Task: estimate the r²SCAN result for Ga3HMo2Ti3 (C2/m, no. 12).
Answer: cell volume per atom 14.0 Å³ per atom

Q: What does r²SCAN give for Ca2Pt2Cd (Immm)?
A: The cell volume per atom is 22.3 Å³ per atom.

Task: estimate the r²SCAN result for Li3BaZn2 (Cmcm).
Answer: cell volume per atom 23.6 Å³ per atom

Q: What does HSE give for lead pyrotantalate (Cmc21, no. 36)?
A: The cell volume per atom is 14.2 Å³ per atom.

Task: estimate the r2SCAN+D4 result for BiCl2I4Sb (C2/m, no. 12).
Answer: cell volume per atom 39.5 Å³ per atom

Q: What does r²SCAN give for Ag2S4SiTl2 (Ibam, no. 72)?
A: The cell volume per atom is 23.9 Å³ per atom.

Task: estimate the r²SCAN result for GeN2Sr (P212121, no. 19).
Answer: cell volume per atom 14.3 Å³ per atom

Task: estimate the r²SCAN result for yttrium(III) fluoride (Cmcm, no. 63).
Answer: cell volume per atom 11.6 Å³ per atom
In the lab, YF3 (Pnma) shows a volume of 11.96 Å³/atom (diffraction).

Task: estimate the r²SCAN result for IrRh2Sc3 (P-3m1, no. 164).
Answer: cell volume per atom 16.6 Å³ per atom

Q: What does r²SCAN give for Ru3Sc2Tc (P63/mmc, no. 194)?
A: The cell volume per atom is 16.3 Å³ per atom.

Q: What does r²SCAN give for YNi4B (P6/mmm)?
A: The cell volume per atom is 12.2 Å³ per atom.

Q: What does r²SCAN give for HO2Sm (R-3m, no. 166)?
A: The cell volume per atom is 13.2 Å³ per atom.

Q: What does r²SCAN give for La6RuPt (P21/m)?
A: The cell volume per atom is 31.8 Å³ per atom.

Q: What does r²SCAN give for Cs2F6LiY (Fm-3m, no. 225)?
A: The cell volume per atom is 17.0 Å³ per atom.

Q: What does LDA give for GeRhY (Pnma, no. 62)?
A: The cell volume per atom is 17.8 Å³ per atom.

Task: estimate the r²SCAN result for Sb5Sn3 (P-3m1, no. 164).
Answer: cell volume per atom 31.3 Å³ per atom

Q: What does r2SCAN+rVV10 give for H4K2Pd (I4/mmm, no. 139)?
A: The cell volume per atom is 18.0 Å³ per atom.

Q: What does r²SCAN give for CdGaLi (P-6m2, no. 187)?
A: The cell volume per atom is 18.6 Å³ per atom.

Q: What does GGA-PBEsol give for CuSb (P63/mmc, no. 194)?
A: The cell volume per atom is 18.8 Å³ per atom.

Task: estimate the vdW-DF-cx result for Ga3InSSe3 (P3m1, no. 156).
Answer: cell volume per atom 25.0 Å³ per atom

Task: estimate the r2SCAN+U result for Fe7O8Zn (P-1, no. 2).
Answer: cell volume per atom 10.2 Å³ per atom

Task: estimate the r2SCAN+rVV10 result for AgCsS (Cmcm, no. 63).
Answer: cell volume per atom 32.0 Å³ per atom

Task: estimate the r²SCAN result for Ti5Re2Zn (P4/mmm).
Answer: cell volume per atom 15.8 Å³ per atom

Task: estimate the r2SCAN+rVV10 result for MoO3·H2O (Cmc21).
Answer: cell volume per atom 11.0 Å³ per atom

Task: estimate the rev-vdW-DF2 result for Bi2Ga2MgSe (P63/mmc, no. 194).
Answer: cell volume per atom 30.2 Å³ per atom

Q: What does r2SCAN+rVV10 give for Zr5Os (Cmcm)?
A: The cell volume per atom is 21.7 Å³ per atom.

Q: What does r2SCAN+rVV10 give for AsPSrZn (P21/m, no. 11)?
A: The cell volume per atom is 21.7 Å³ per atom.

Q: What does r²SCAN give for Hg3Pb (Pm-3m, no. 221)?
A: The cell volume per atom is 26.2 Å³ per atom.

Q: What does r2SCAN+rVV10 give for Br4NbORb (C2, no. 5)?
A: The cell volume per atom is 28.2 Å³ per atom.

Q: What does r²SCAN give for BiHf2O6Rb (R3, no. 146)?
A: The cell volume per atom is 14.5 Å³ per atom.

Task: estimate the r2SCAN+rVV10 result for Cs2F4Pt (P4/mmm, no. 123).
Answer: cell volume per atom 23.6 Å³ per atom

Task: estimate the rev-vdW-DF2 result for tellurantimony (diantimony tritelluride).
Answer: cell volume per atom 32.8 Å³ per atom
Experiment gives Sb2Te3 (R-3m) a volume of 31.24 Å³/atom (diffraction).